TiSn2Se6 in C2/m
functional: HSE06+D3(BJ)
theoretical band gap: 0.46 eV

LaSeS in Cm
functional: DFT-LDA
remark: doubtful: it includes the strain energy of another functional's geometry
formation energy: -1.78 eV/atom

KSrCO3F in P-6m2
functional: r2SCAN meta-GGA
volume: 16.1 Å³/atom
experiment: volume 16.07 Å³/atom (293 K, diffraction)

LaNi2As2 in P-3m1
functional: AM05
volume: 18.4 Å³/atom

MgAl2Te4 in R-3m
functional: PBEsol+D3
theoretical band gap: 0.65 eV

Sc2H2O2SeS in Pm
functional: DFT (PBEsol)
elastic Debye temperature: 345.1 K

ZnHgS2 in P3m1, fixed ZnHgSe2 cell
functional: HSE06 hybrid DFT
remark: without LO-TO splitting
highest zone-center phonon frequency: 274 cm-1

WGe5C6 in C222, at 3 GPa
functional: AM05
density of states within about 0.4 eV of the Fermi level: 0.324 states/eV per atom

Nb4V2C3 in P31m
functional: HSE06 hybrid DFT
formation energy: -0.60 eV/atom

β-Ga2O3 in C2/m, -2.4% biaxial strain in the (100) plane
functional: B3PW91
theoretical smallest direct gap: 4.543 eV
experiment: unstrained Ga2O3 (β, C2/m): smallest direct gap 4.9 eV (ARPES)

BaFe2PAs in I4mm, -1.5% uniaxial strain along [100]
functional: PET-OMat-S (machine-learned potential)
volume: 19.0 Å³/atom

Cs2Al2P2S in C2/m
functional: r2SCAN meta-GGA
lowest optical phonon at the zone centre (negative if imaginary): 51.18 cm⁻¹
mean electronic relative permittivity: 5.185
long-wavelength refractive index (mean over directions): 2.277

Ti2Pt2GeSi in R3m
functional: DFT-LDA
elastic constant C13: 120.5 GPa
elastic constant C33: 307.8 GPa
elastic constant C44: 62.93 GPa
Poisson's ratio (Hill average): 0.328
longitudinal speed of sound in a polycrystal: 5.323 km/s
transverse speed of sound in a polycrystal: 2.693 km/s

GeGa2O4 in Ama2, +2% biaxial strain in the (010) plane
functional: r2SCAN meta-GGA
longest distance from Ga to its first shell of neighbours: 1.906 Å
strain normal to the (010) plane: -1.581 %

InAlBSb3 in Pmn21
functional: PET-OMAD-S (machine-learned potential)
shear modulus (Hill average): 28.27 GPa
Young's modulus (Hill average): 72.67 GPa
Poisson's ratio (Hill average): 0.285
Vickers hardness (empirical estimate): 4.268 GPa
longitudinal speed of sound in a polycrystal: 4.152 km/s
transverse speed of sound in a polycrystal: 2.275 km/s

MgAgGaTe3 in Cm
functional: optPBE-vdW
lowest optical phonon at the zone centre (negative if imaginary): 26.25 cm⁻¹